{"compound": "ZrMn₃In₆", "space_group": "Pm", "method": "DFT-PBEsol", "volume [Å³/atom]": 19}
{"compound": "NbPdSi", "space_group": "Pnma", "method": "DFT-PBEsol", "volume [Å³/atom]": 15}
{"compound": "WRhPt3Ni", "space_group": "Cmcm", "method": "DFT-r2SCAN", "volume [Å³/atom]": 14}
{"compound": "Sr₃Lu₄O₉", "space_group": "R32", "method": "SevenNet-l3i5 (machine-learned potential)", "volume [Å³/atom]": 15}
{"compound": "CdAl4SbAs2PSe", "space_group": "Pm", "method": "DFT-HSE06", "volume [Å³/atom]": 25}
{"compound": "Au₂Ag₃", "space_group": "Immm", "method": "EAM (force field)", "volume [Å³/atom]": 17}
{"compound": "La₂Y₃PdPt", "space_group": "P1̄", "method": "DFT-r2SCAN", "volume [Å³/atom]": 29}
{"compound": "Sc3As2S", "space_group": "C2/c", "method": "DFT-r2SCAN", "volume [Å³/atom]": 20}
{"compound": "La₄AsN₃", "space_group": "Pm3̄m", "method": "DFT-PBEsol", "volume [Å³/atom]": 21}
{"compound": "KCO₂H", "space_group": "Cmcm", "method": "DFT-HSE06", "volume [Å³/atom]": 14}
{"compound": "BaAg2SnSeS2Te", "space_group": "P1", "method": "SevenNet-l3i5+D3(BJ) (machine-learned potential)", "volume [Å³/atom]": 27}
{"compound": "La2ZnCd2Ga2", "space_group": "Cm", "method": "HSE12", "volume [Å³/atom]": 24}
{"compound": "W₄B₃", "space_group": "C2/m", "method": "DFT-r2SCAN", "volume [Å³/atom]": 12}
{"compound": "Ni₃PdAl₄Pb₄", "space_group": "P4̄3m", "method": "EAM (force field)", "volume [Å³/atom]": 22}
{"compound": "KZnP", "space_group": "P6₃/mmc", "method": "DFT-HSE06", "volume [Å³/atom]": 25, "lab value": "volume 24.48 Å³/atom (diffraction)"}
{"compound": "IrSn4", "space_group": "P4/nbm", "method": "DFT-PBEsol", "volume [Å³/atom]": 23, "lab value": "IrSn4 (I41/acd): volume 22.66 Å³/atom (diffraction)"}
{"compound": "W₃S₅Te", "space_group": "Cm", "method": "GFN1-xTB (tight binding)", "remark": "doubtful: it relaxed to a cell whose proportions differ from the given one's by over 8%", "volume [Å³/atom]": 17}
{"compound": "TiCoSi", "space_group": "P6̄2m", "method": "DFT-PBEsol", "volume [Å³/atom]": 13}
{"compound": "Sc₄AsP₂Se", "space_group": "P4/mmm", "method": "DFT (LDA)", "volume [Å³/atom]": 18}
{"compound": "SnPt₂S₂Se₄", "space_group": "C2/m", "method": "rVV10", "volume [Å³/atom]": 23}
{"compound": "Mg3Y3Cu2Ga", "space_group": "P-62m", "method": "PET-OMat-S (machine-learned potential)", "volume [Å³/atom]": 22}
{"compound": "AuGaSe₂", "space_group": "I4̄2m", "method": "DFT-r2SCAN", "volume [Å³/atom]": 27}
{"compound": "ScNiAl2", "space_group": "Cmcm", "method": "DFT-r2SCAN", "volume [Å³/atom]": 16}
{"compound": "SnHgMg₂S₃Te", "space_group": "Imm2", "method": "DFT-PBEsol", "volume [Å³/atom]": 23}
{"compound": "Ti₂WP₂", "space_group": "P4/mbm", "method": "DFT-HSE06", "volume [Å³/atom]": 14}
{"compound": "K2PtTe2", "space_group": "Immm", "method": "MS-PBEl", "volume [Å³/atom]": 34}
{"compound": "Ba₃PdPt₂Mn₃Ga₃", "space_group": "Cm", "method": "DFT-r2SCAN", "volume [Å³/atom]": 25}
{"compound": "Nb₂SbO₇F", "space_group": "Cmmm", "method": "SCAN+rVV10", "volume [Å³/atom]": 12}
{"compound": "MnFe₄Co₆Ge", "space_group": "Imm2", "method": "DFT-PBEsol", "volume [Å³/atom]": 11}
{"compound": "TiPd₂", "space_group": "I4/mmm", "method": "EAM (force field)", "remark": "doubtful: it relaxed to a cell whose proportions differ from the given one's by over 8%", "volume [Å³/atom]": 16}
{"compound": "BaSb₂B₂O₇", "space_group": "R32", "method": "MACE-MPA-0+D3(BJ) (machine-learned potential)", "volume [Å³/atom]": 14}
{"compound": "Ca₂Au₃InAl₄", "space_group": "P4̄m2", "method": "DFT-r2SCAN", "volume [Å³/atom]": 21}